At the PBEsol level, Ni$_{4}$SiGe$_{3}$ (P2$_{1}$/m) shows a volume of 13 Å³ per atom.
According to PBEsol, NaLi2Sb (P63mc) has a volume of 23 Å³ per atom.
According to SevenNet-0+D3(BJ) (machine-learned potential), Al$_{2}$In$_{2}$ScYN$_{6}$ (Pm) has a volume of 11 Å³ per atom.
According to r²SCAN, Zr$_{2}$O$_{2}$TeS (P2$_{1}$) has a volume of 17 Å³ per atom.
According to PET-OMat-S+D3(BJ) (machine-learned potential), Zn$_{2}$SSe (R3m) has a volume of 21 Å³ per atom.
According to SevenNet-0 (machine-learned potential), Sn$_{2}$VNbO$_{8}$ (Immm) has a volume of 12 Å³ per atom.
Experimentally, TlAgI2 (I4/mcm) has a volume of 33.30 Å³/atom (diffraction). At the PET-OMAD-S (machine-learned potential) level, TlAgI$_{2}$ (I4/mcm) shows a volume of 32 Å³ per atom.
When CdO (Fm-3m) is measured, the volume is 12.95 Å³/atom (diffraction). According to LDA, rock-salt cadmium oxide has a volume of 12 Å³ per atom.
According to PBEsol, Zn$_{2}$SO (P4/mmm) has a volume of 13 Å³ per atom.
As measured, BiVO4 (Pbcn) has a volume of 13.51 Å³/atom (diffraction). At the PBE level, tetragonal scheelite bismuth vanadate shows a volume of 13 Å³ per atom.
In experiments on Li3PO4 (Pmn21), the volume is 9.72 Å³/atom (diffraction). According to PBEsol, beta-lithium phosphate has a volume of 10 Å³ per atom.
According to MACE-MPA-0 (machine-learned potential), GaAlLa$_{2}$O$_{6}$ (R$\bar{3}$) has a volume of 12 Å³ per atom.
At the PBEsol level, Cu$_{2}$Pt$_{2}$Te$_{3}$S (I4/mmm) shows a volume of 19 Å³ per atom.
At the PBE level, Ga$_{4}$InAlSb$_{6}$ (Cm) shows a volume of 31 Å³ per atom.
At the PBE level, HfSnO4 (P-421m) shows a volume of 13 Å³ per atom.
According to PET-MAD-S 1.6 (machine-learned potential), ZrHf$_{4}$C$_{5}$ (C2/m) has a volume of 13 Å³ per atom.
According to MACE-MPA-0 (machine-learned potential), Zr2GeSiO8 (I-4) has a volume of 11 Å³ per atom.
Measurements on YTaO4 (P2/c) find a volume of 12.21 Å³/atom (diffraction). At the PBE level, M'-YTaO4 (P2/c) shows a volume of 13 Å³ per atom.
According to r²SCAN, Al3PAs2 (I-4m2) has a volume of 22 Å³ per atom.
When NiSi (Pnma) is measured, the volume is 12.10 Å³/atom (diffraction). At the PBEsol level, orthorhombic nickel monosilicide (Pnma) shows a volume of 12 Å³ per atom.
According to r²SCAN, InBNP (P3m1) has a volume of 14 Å³ per atom.
At the PET-OMat-S (machine-learned potential) level, K4Na4AsPCl2 (Pm) shows a volume of 31 Å³ per atom.
At the Stillinger-Weber (force field) level, HgCd$_{3}$Te$_{4}$ (P$\bar{4}$3m) shows a volume of 34 Å³ per atom.
Experimentally, SiO2 (P41212) has a volume of 14.27 Å³/atom (diffraction). At the non-SCC DFTB (tight binding) level, alpha-cristobalite silica (P4$_{1}$2$_{1}$2) shows a volume of 14 Å³ per atom.